We ran MACE-MPA-0 (machine-learned potential) on B33 CuZr and found that its average volume per atom is 17.8 Å³ per atom. When a sheet of HfSe2 is calculated with HSE, the ionization potential (IP) is 6.10 eV. We ran PET-MAD-S 1.6 (machine-learned potential) on monoclinic Hf2Zr2Si3Ge (space group Pm, No. 6) (-1.2% biaxial strain in the (001) plane) and found that its elastic strain energy is 3.567 meV per atom and its mean in-plane stress (negative in compression) is -2.836 GPa. When rhombohedral MoRh (space group R-3m, No. 166) (+2% biaxial strain in the (0001) plane) is calculated with WC, the mean density of states in a window of roughly ±0.2 eV centred on EF is 0.917 states/eV per atom and the average electron speed at the Fermi level is 5.884 10⁵ m/s. We ran GGA-PBEsol on orthorhombic HfVO4 (space group Cmmm, No. 65) (+1.5% uniaxial strain along [001]) and found that its magnetic moment is 0.17 Bohr magnetons per atom. We ran PBE+D3(BJ) on AgBiO2 (space group P4mm) (remark: doubtful) and found that its unit cell dimension c is 3.656 angstrom. When cubic NiTa2 (space group Fm-3m, No. 225) is calculated with EAM (force field), the average volume per atom is 16.7 Å³ per atom. In experiments on NiTa2 (I4/mcm), the volume is 15.55 Å³/atom (diffraction). When monoclinic CdSbSe3 (space group C2/m, No. 12) is calculated with optB88-vdW, the enthalpy of formation is -0.21 eV/atom. When ScCd2InO5 (space group P63/mmc) is calculated with GGA-PBEsol (remark: doubtful), the average electronic part of the relative permittivity is 5.465 and the long-wavelength index of refraction (isotropic average) is 2.338. When orthorhombic ordered Ge0.5Si0.5O2 (space group Pmn21, No. 31) (+4.5% shear strain between [001] and [100]) is calculated with GGA-PBEsol, the direction-averaged hole mass mh (harmonic mean) is 1.256 m₀, the elastic strain energy is 9.689 meV per atom and the shear stress is 7.971 GPa. When B2 NiAl is calculated with PBE+rVV10L, the average volume per atom is 12.0 Å³ per atom. When it is measured, the volume is 11.96 Å³/atom (diffraction). We ran SevenNet-l3i5 (machine-learned potential) on cubic Ti3InN4 (space group Pm-3m, No. 221) and found that its average volume per atom is 10.5 Å³ per atom. When tetragonal LiOH (space group P4/nmm, No. 129) (-2% biaxial strain in the (001) plane) is calculated with r2SCAN+D3(BJ), the (001) out-of-plane strain is 2.270 %. When trigonal Ga2AlN3 (space group P3m1, No. 156) (P3m1 order with 33% unlike pairs) is calculated with HSE06@PBE, the theoretical band gap is 3.52 eV. In the lab, Ga2AlN3 (alloy, P63mc) shows a band gap of 4.09 eV (film, photoluminescence peak). When rhombohedral BiRuFe2O6 (space group R3, No. 146) is calculated with revTPSS, the theoretical band gap is 0.00 eV. When monoclinic In4AlN2As3 (space group C2, No. 5) is calculated with PET-MAD-S 1.6 (machine-learned potential), the enthalpy of formation is -0.30 eV/atom.